{"formula": "F1 Mn2 N1", "sg": "R3̄m", "case": "lattice parameters set to Fe₂NF values", "xc": "DFT (PBEsol)", "density of states within about 0.2 eV of the Fermi level [states/eV per atom]": 0.955, "mean Fermi velocity [10⁵ m/s]": 2.058, "spin polarisation near the Fermi level [%]": 2.83, "largest spin moment on one atom [μB]": 1.865}
{"formula": "alpha-SnSe", "sg": "Pnma", "case": "biaxially strained by -1.6% in the (100) plane", "xc": "DFT-LDA", "remark": "without LO-TO splitting", "top optical phonon [cm-1]": 179}
{"formula": "Ag1 Cr3 N1", "sg": "P4̄m2", "xc": "DFT (PBEsol)", "energy of formation [eV/atom]": -0.08}
{"formula": "Al1 In1 O3", "sg": "R3", "case": "biaxially strained by +2.25% in the (0001) plane", "xc": "DFT-LDA", "remark": "doubtful", "hole mass (harmonic mean over directions) [m_e]": 2.931}
{"formula": "Na5LiS6", "sg": "Amm2", "xc": "PET-OMat-S (machine-learned potential)", "remark": "without LO-TO splitting", "top optical phonon [cm-1]": 467}
{"formula": "hexagonal Ge2Sb2Te5", "sg": "P-3m1", "case": "-2% uniaxial strain along [11-20]", "xc": "DFT-LDA", "calculated smallest direct gap [eV]": 0.180, "experiment": "unstrained Ge2Sb2Te5 (hexagonal, P-3m1): optical gap = 0.5 eV"}
{"formula": "CuPt-ordered In₂PAs", "sg": "R3m", "case": "biaxially strained by +2% in the (0001) plane", "xc": "HSE06@PBE", "remark": "doubtful: the gap is so narrow that the bands may be crossed or inverted", "calculated band gap [eV]": 0.02}
{"formula": "Hf7 Nb1 Si8", "sg": "Pmmm", "xc": "DFT (PBE)", "density of states within about 0.4 eV of the Fermi level [states/eV per atom]": 0.510}
{"formula": "hexagonal Laves phase TiFe₂", "case": "uniaxially strained by +3% along [112̄0]", "xc": "DFT (PBEsol)", "density of states within about 0.4 eV of the Fermi level [states/eV per atom]": 1.310, "spin polarisation near the Fermi level [%]": -10.55, "largest spin moment on one atom [μB]": 1.073, "uniaxial stress, positive in tension [GPa]": 6.504, "experiment": "TiFe2 (P63/mmc): ordered moment = 1.4 μB (for Fe, the largest, on the 6h site, at 4 K)"}
{"formula": "SnCd2Se3", "sg": "I4/mmm", "xc": "DFT-LDA", "density of states within about 0.2 eV of the Fermi level [states/eV per atom]": 0.181}
{"formula": "Zr3O", "sg": "R-3c", "case": "+0.5% uniaxial strain along [0001]", "xc": "DFT (PBE)", "energy relative to the unstrained cell [meV/atom]": 0.218, "uniaxial stress, positive in tension [GPa]": 0.812}
{"formula": "Al2 Ga3 In1 N3 Sb3", "sg": "P31m", "xc": "DFT (r2SCAN)", "energy of formation [eV/atom]": -0.21}